Computed values

CaAsH (P2_1/m) | MGGAC | calculated smallest direct gap: 1.333 eV
Mg5ZnTe6 (P-31m), [0001] axis strained uniaxially by +1% | HISS+SOC | calculated smallest direct gap: 0.555 eV | elastic strain energy: 0.714 meV atom⁻¹ | axial stress under uniaxial loading (tensile positive): 0.891 GPa
CdI2-type hafnium disulphide, +0.75% isotropic strain within the (0001) plane | QSGW | calculated smallest direct gap: 3.225 eV
BeCdSe2 (Pmc2_1) | PBEsol | calculated smallest direct gap: 1.506 eV
CsH2SI (Pmma) | mBEEF | calculated smallest direct gap: 4.178 eV
coesite (SiO2) (C2/c), +1% biaxial strain in the (010) plane, other dimensions held | r2SCAN | calculated smallest direct gap: 6.552 eV; vs measured: unstrained SiO2 (P42/mnm): optical gap = 8.75 eV (single crystal, 290 K, optical absorption threshold)
BaSr2In3Sn3H3 (R3) | r2SCAN | calculated smallest direct gap: 0.813 eV
NaK2F3 (I4/mmm) | HSE06 | calculated smallest direct gap: 8.027 eV
BaB2SiSe6 (P1) | HSE06 | calculated smallest direct gap: 3.275 eV
MgY2GeO6 (R-3) | GW (G₀W₀@HSE06) | calculated smallest direct gap: 7.611 eV
niobium iron antimonide half-Heusler, -2% isotropic strain within the (001) plane | GLLB-SC | calculated smallest direct gap: 1.924 eV
PbHgSTe (Cm) | vdW-DF3-opt2 (remark: doubtful) | calculated smallest direct gap: 0.697 eV